Simulation summary

At the HSE06 level, a Re dopant on a Pd site (Re_Pd) (site 2 of 2) in D022 Pd3Ta [No. 139] (6.67% Re doping) shows a density of states N(E) averaged over approximately EF ± 0.4 eV of 0.367 states/eV per atom.
According to EAM (force field), Ag5Cu2 [R-3m] has a mean atomic volume of 15.9 A^3/atom.
According to r2SCAN, Au3Cu7 [No. 12] has a lattice parameter a of 13.63 angstrom, a lattice parameter b of 3.763 angstrom, a cell length c of 5.334 angstrom, a density of 12.87 g/cm3, a ⟨dNN⟩ of 2.611 angstrom and a cell angle beta (conventional cell) of 102.2 °.
According to vdW-DF3-opt1, CdHgSeTe [No. 156] has a calculated energy of the lowest unoccupied state relative to the highest occupied state of 0.000 eV.
According to HSE12s, a sheet of SnSe5 [C2/m] (4 layers) has a conduction band minimum below the vacuum level of 5.21 eV.
According to PET-OMat-S (machine-learned potential), a Pt dopant on a Si site (Pt_Si) in Ni3Si [No. 221] (on 1 of 8 sublattice sites) has a ΔE_sub of 2.10 eV.
According to r2SCAN, Ag3Br2Cl3 [Cm] has an average distance from Cl to its 2 nearest neighbors of 2.498 angstrom and an average distance from Br to its 2 nearest neighbors of 2.615 angstrom.
At the HSE06 level, W substituting for Sn in RuSn2 [I4/mcm] (6.25% W) shows a density of states N(E) averaged over approximately EF ± 0.4 eV of 0.407 states/eV per atom.
According to HSE06, a (100)-oriented surface of perovskite O3VY [No. 62] (8.4 Å thick) has a calculated E_gap of 2.54 eV. In the lab, bulk O3VY (orthorhombic perovskite, G-type spin and C-type orbital order, Pnma) shows a band gap of 1.5 eV (single crystal, 10 K, reflectivity with Kramers-Kronig analysis).
At the PBEsol level, a film with its surfaces parallel to the (110) planes of BiMnO4 (about 8 Å thick, orientation given in the ordered crystal's axes, with selenium in place of the outermost oxygen) shows a vacuum work function of 5.21 eV.
At the r2SCAN+SOC level, a Sb dopant on a Si site (Sb_Si) (9-fold site) in La5OSi3 [No. 69] (on 1 of 12 sublattice sites) (remark: doubtful: it includes the strain energy of another functional's geometry) shows a ΔE_sub of -0.96 eV.
According to r2SCAN+SOC, a (100)-oriented surface of Mo4TaW4 [No. 139] (9.5 Å thick) has a vacuum work function of 4.14 eV.